1. cesium silver indium chloride double perovskite (Fm-3m): GGA-PBEsol unit-cell parameter a 10.38 Å, D_calc 4.160 g cm⁻³, average nearest-neighbour interatomic distance 2.773 Å, shortest Cs–neighbor distance in the first coordination shell 3.672 Å, largest Cs–ligand distance in the first coordination shell 3.672 Å [experiment: a = 10.47 Å (cubic double perovskite (elpasolite), 300 K, powder XRD)]
2. Sr2RhO4 (distrontium rhodate) (I4/mmm), at 3 GPa: GGA-PBE unit-cell parameter a 3.898 Å, lattice constant c 12.64 Å, D_calc 5.915 g cm⁻³, average nearest-neighbour interatomic distance 2.115 Å, shortest Rh–neighbor distance in the first coordination shell 1.949 Å, largest Rh–ligand distance in the first coordination shell 2.058 Å [experiment: Sr2RhO4 (K2MgF4 type, I4/mmm) at ambient pressure: a = 3.85, c = 12.9 Å]